Calculated properties

We ran PBE0 on DyFeO3 in Pnma and found that its enthalpy of formation is -2.8 eV/atom. Measurements on it find a formation enthalpy of -1370 kJ/mol, or -2.839 eV/atom (298.15 K, solid-state electrochemical cells and DSC).
When inverse spinel NiFe2O4 in Imma is calculated with r²SCAN0, the enthalpy of formation is -2.0 eV/atom. In experiments on NiFe2O4 (trevorite, Fd-3m), the formation enthalpy is -258.1 kcal/mol.
We ran r2SCAN meta-GGA on lithium metagermanate (Li2GeO3) in #36 and found that its enthalpy of formation is -2.1 eV/atom.
When the cesium gadolinium cadmium selenide CsGdCdSe3 in #63 is calculated with DFT (PBE), the enthalpy of formation is -1.4 eV/atom.
When aluminum antimonide (AlSb) is calculated with optB88-vdW, the enthalpy of formation is -0.3 eV/atom. In experiments on it, the formation enthalpy is -50.4 kJ/mol.
We ran PBE+D3 on NaBaP3O9 in #19 and found that its enthalpy of formation is -2.5 eV/atom.
When anti-ReO3 copper nitride is calculated with HSE06 hybrid DFT, the enthalpy of formation is 0.2 eV/atom. When Cu3N (Pm-3m) is measured, the formation enthalpy is 17.7 kcal/mol.
We ran r²SCANh on cobalt diphosphide (CoP2) in #14 and found that its enthalpy of formation is -0.5 eV/atom.